Calculated properties

Compound & Space group & Case & Theory & Remark & Result & lab value \\
\hline
Sn3ZrS8 & - & two-dimensional crystal, uniaxial strain of +0.75% in the sheet plane, transverse to the shortest primitive vector & PBE & - & transverse strain in the plane -0.159 % & - \\
Cu4PtPdCo2 & P4mm, tetragonal & - & EAM (force field) & without LO-TO splitting & highest zone-center phonon frequency 271 cm-1 & - \\
3C-silver & - & - & revPBE & - & volume 18 Å³/atom & volume = 17.05 Å³/atom (293 K, diffraction) \\
NbCrCN & R3m, rhombohedral & - & PBEsol & - & density of states within about 0.2 eV of the Fermi level 0.408 states/eV per atom; mean Fermi velocity 3.398 10⁵ m/s; spin polarisation near the Fermi level 10.42 % & - \\
NiPtMn6N2 & P4/mmm, tetragonal & -2.4% (001) biaxial strain & PET-OMat-S (machine-learned potential) & - & energy relative to the unstrained cell 8.909 meV/atom; mean in-plane stress, positive in tension -5.015 GPa & - \\
Pd3Ni5 & Pm & -1.2% biaxial strain in the (001) plane & SevenNet-0 (machine-learned potential) & - & energy relative to the unstrained cell 1.792 meV/atom; mean in-plane stress, positive in tension -2.097 GPa & - \\
AuH4BiO4 & P2/m, monoclinic & - & PBE+D3(BJ) & - & formation energy -0.9 eV/atom & - \\
FeMnCoS4 & Imma, orthorhombic & - & WC & not the ground state & density of states within about 0.4 eV of the Fermi level 0.843 states/eV per atom; spin polarisation near the Fermi level -41.54 %; largest spin moment on one atom 2.708 μB & - \\
WMo2ReS8 & Pmm2 & - & PBEsol+SOC & - & density of states within about 0.4 eV of the Fermi level 0.238 states/eV per atom & - \\
Tl2Al2SO3 & R-3m & - & SevenNet-0 (machine-learned potential) & - & bulk modulus 69 GPa & - \\
BiSbO2S2 & Cmmm, orthorhombic & - & PBE & - & formation energy -0.4 eV/atom & - \\
NbTiBa2O6 & P4/mmm, tetragonal & -2% (001) biaxial strain & PET-OMat-S (machine-learned potential) & - & energy relative to the unstrained cell 12.10 meV/atom; mean in-plane stress, positive in tension -7.311 GPa & - \\
PtTiCa2O6 & C2/m, monoclinic & -0.5% (010) biaxial strain & PBEsol & - & hole mass (harmonic mean over directions) 2.727 m_e; energy relative to the unstrained cell 0.837 meV/atom; mean in-plane stress, positive in tension -2.020 GPa & - \\
NbNaS2 & P6_3/mmc, hexagonal & -3.6% (10-10) biaxial strain & PBE & - & energy relative to the unstrained cell 26.89 meV/atom; mean in-plane stress, positive in tension -6.740 GPa & - \\
HfGeSi4N8 & Pm, monoclinic & +2.4% (001) biaxial strain, out-of-plane dimension fixed & GFN1-xTB (tight binding) & - & energy relative to the unstrained cell 13.52 meV/atom; mean in-plane stress, positive in tension 7.203 GPa & - \\
lanthanum titanium trioxide & I4/mcm, tetragonal & - & PBE & - & formation energy -3.2 eV/atom & - \\
PbAg2 & Fm-3m, cubic & - & PBEsol & doubtful & density of states within about 0.2 eV of the Fermi level 0.396 states/eV per atom & - \\
HfAl2SrO6 & Imm2, orthorhombic & under uniaxial strain of -4.5% in the [100] direction, other dimensions fixed & PBE & - & energy relative to the unstrained cell 21.93 meV/atom; uniaxial stress, positive in tension -15.11 GPa & - \\
ZrTiSi2 & P21/m & -4.5% biaxial strain in the (100) plane, other dimensions held & PBEsol & - & mean distance to the nearest neighbour 2.450 Å; shortest distance from Si to its first shell of neighbours 2.343 Å; longest distance from Si to its first shell of neighbours 2.840 Å & - \\
Cd2SeTe & R-3m, rhombohedral & -2.4% (0001) biaxial strain & PET-MAD-S 1.6 (machine-learned potential) & - & energy relative to the unstrained cell 8.997 meV/atom; mean in-plane stress, positive in tension -2.387 GPa & - \\
K3Cl2Br & P-6m2 & - & PBE & - & formation energy -1.9 eV/atom & - \\
rock-salt ytterbium telluride & - & - & PET-OMat-S (machine-learned potential) & - & volume 28 Å³/atom & volume = 32.31 Å³/atom (diffraction) \\
InSc7N8 & C2/m, monoclinic & +1.5% [010] uniaxial strain & PBE & - & mean electron effective mass 0.30 m_e & - \\
lead selenide & Cmcm, orthorhombic & under 3 GPa & HSE06@PBE & doubtful: the k-points may have missed a band edge, or a crossing of bands & theoretical band gap 1.0 eV & PbSe (cubic, Fm-3m) at ambient pressure: band gap = 0.28 eV (direct) \\